Q: What does r2SCAN meta-GGA give for Cd3(BO3)2 in Pnnm?
A: The formation energy per atom is -1.9 eV/atom.

Task: estimate the r2SCANh result for Sn₁₅PbBe₈Mg₈P₃₂ in P4̄.
Answer: computed band gap E_g 1.5 eV

Q: What does r2SCAN+D4 give for NbMoTe4 in Pmn21?
A: The bulk modulus is 45 GPa.

Task: estimate the r2SCAN+U, at the ground state's structure result for YLaI₂Cl₄ in R32.
Answer: estimated energy separation from the Ce³⁺ 5d state to the conduction band minimum 0.79 eV

Task: estimate the r2SCAN+rVV10 result for SnPbP₄N₈ in R3m.
Answer: formation energy per atom -0.5 eV/atom

Task: estimate the r2SCAN+rVV10 result for Bi2O2(C4O4) in C2/m.
Answer: formation energy per atom -0.9 eV/atom

Task: estimate the r2SCAN+rVV10 result for a (110)-oriented SnCs₄Se₄ surface in P4̄3n.
Answer: surface formation energy 0.4 J m⁻²

Task: estimate the r2SCAN meta-GGA result for a neutral Mn vacancy in Mn2Co3Si8 in P4/mmm.
Answer: change in net magnetic moment per vacancy 0.00 μB

Task: estimate the r2SCAN+rVV10 result for a (0001)-oriented PbSbTeSeI surface in R3̄m.
Answer: ionization potential 5.6 eV

Q: What does r2SCAN meta-GGA give for Co₃KO₆ in Cmcm?
A: The theoretical density is 4.03 g cm⁻³ and the E_coh is 4.59 eV/atom.

Task: estimate the the study of a defect (r2SCAN, against HSE06's band edges) result for Ni_Cu in Cu₆Ca₂Li₄As₄S₁₃ in I4̄2m.
Answer: formation energy of the defect with the Fermi level at mid-gap, under growth conditions that favour it 0.86 eV

Q: What does r2SCAN meta-GGA give for a (0001)-oriented PbGaTlHf₄N₂ surface in P3m1?
A: The r2SCAN molecular adsorption energy of H₂ is -0.33 eV.

Q: What does DFT (PBEsol) give for a (001)-oriented Y₂La₄Cs₂Ge₅Se₇ surface in P1?
A: The surface formation energy is 0.2 J m⁻².

Q: What does r2SCAN meta-GGA give for Sn₁₆RhSr₃₂ in Im3̄m?
A: The maximum local moment m_max is 1.29 μB, the net magnetization is 0.00 T and the energy by which FM order is favored over the best competing order is -15 meV per magnetic atom.

Task: estimate the r2SCAN meta-GGA result for CrMn4Si2 in P4/nmm.
Answer: rigidity modulus 73 GPa and Young's modulus 181 GPa

Task: estimate the r2SCAN+rVV10 result for GaZn₂SbN₄ in P3̄m1.
Answer: computed band gap E_g 0.4 eV

Q: What does a hydrogen-like model (on r2SCAN+rVV10's band mass) give for Se_As in Mg₆AsPN₂ in Imm2 (remark: a hydrogen-like estimate)?
A: The donor CTL below the CB minimum is 0.01 eV and the ionisation energy of the defect's deepest level with respect to the closer band edge is 0.01 eV.

Q: What does r2SCAN meta-GGA give for MgCaTe₂ in R3̄m?
A: The cell volume per atom is 29 Å³ per atom.

Task: estimate the r2SCAN+rVV10 result for PtSrO₃ in Pnma.
Answer: bulk modulus 92 GPa

Q: What does r2SCAN meta-GGA give for CuHo₃GeS₇ in P6₃?
A: The formation energy per atom is -1.7 eV/atom.

Q: What does PBEsol ΔSCF, scaled to measurement give for AlSrLiN₂ in P2₁/c?
A: The est. first 4f-to-5d transition energy of Ce(III) in absorption is 2.07 eV.

Q: What does r2SCAN meta-GGA give for Hᵢ in GaNi₂Si₃ in P4₂/mcm?
A: The net cell magnetic moment change ΔM for one added H atom is 0.00 μB.

Q: What does r2SCAN meta-GGA give for Zr₃TeO₈ in P2₁?
A: The formation energy per atom is -3.0 eV/atom.

Q: What does r2SCAN meta-GGA give for AgRhZrSc in P4/nmm?
A: The computed band gap E_g is 0.0 eV.

Q: What does r2SCAN+U give for V₂Ba₃O₇ in I4/mmm?
A: The formation energy per atom is -2.9 eV/atom.

Q: What does HSE06 hybrid DFT give for orthorhombic antiperovskite Ca₃AsN?
A: The computed E_g (direct) is 1.71 eV and the computed band-gap energy (incl. SOC) is 1.67 eV.

Q: What does r2SCAN meta-GGA give for a (101̄0)-oriented Ag₃₅La surface in P6̄m2?
A: The surface formation energy is 0.8 J m⁻².

Task: estimate the r2SCAN meta-GGA result for the (11-1) surface of MnPd15S16 in C2/m.
Answer: surface formation energy 0.9 J m⁻²

In experiments on AsS (P21/c), the volume is 24.99 Å³/atom (293 K, diffraction).
Task: estimate the r2SCAN+rVV10 result for arsenic(II) sulfide (AsS) in Pbcn.
Answer: cell volume per atom 22 Å³ per atom

Task: estimate the r2SCAN meta-GGA result for Bi2WO6 in Pca21.
Answer: electron self-trapping energy 0.18 eV and electron polaron level below the CBM 0.92 eV

Task: estimate the the study of a defect in HSE06 (with r2SCAN's lattice and size correction) result for interstitial H in HgInAlTe4 in I-4.
Answer: HSE06 donor charge transition level below the conduction band minimum 0.50 eV, HSE06 acceptor ionisation energy of the defect, measured from the top of the valence band 1.26 eV, deepest defect level from the nearest band edge (HSE06) 0.50 eV and formation energy of interstitial H⁺ at the valence band maximum (HSE06, relative to H₂ gas) 0.58 eV

In experiments on CaTe (B1, Fm-3m), the density is 4.33 g/cm³. In experiments on CaTe (Fm-3m), the cohesive energy is 662 kJ/mol (heats of formation).
Q: What does r2SCAN+rVV10 give for CaTe in F-43m (no spin)?
A: The theoretical density is 3.18 g cm⁻³ and the E_coh is 3.95 eV/atom.